Measurements on PdSb2 (Pa-3) find a volume of 22.51 Å³/atom (diffraction). Within DFT-PBEsol, PdSb$_2$ in C2/c, monoclinic is found to have a volume of 24.6 Å³ per atom.

When Pt (Fm-3m) is measured, the volume is 15.08 Å³/atom (diffraction). Within DFT-PBE, Pt is found to have a volume of 15.6 Å³ per atom.

Experimentally, As (R-3m) has a volume of 21.33 Å³/atom (78 K, diffraction). As in Pm-3m was studied in PET-MAD-S 1.6 (machine-learned potential), where its volume equals 20.0 Å³ per atom.

As measured, GaN (P63mc) at ambient pressure has a volume of 11.52 Å³/atom (diffraction). Within DFT-r2SCAN, zinc blende GaN in F$\bar{4}$3m, cubic (at 2 GPa) is found to have a volume of 11.6 Å³ per atom.